[B3LYP+SOC] paraelectric Al2BaO4, +1.5% uniaxial strain parallel to [1-100]: mean atomic volume = 15.4 Å3/atom; vs measured: unstrained Al2BaO4 (P6322): volume 14.82 Å³/atom (diffraction)
[DFT (LDA)] NbTe2 (space group R3m): mean atomic volume = 24.7 Å3/atom; vs measured: NbTe2 (C2/m): volume 26.20 Å³/atom (diffraction)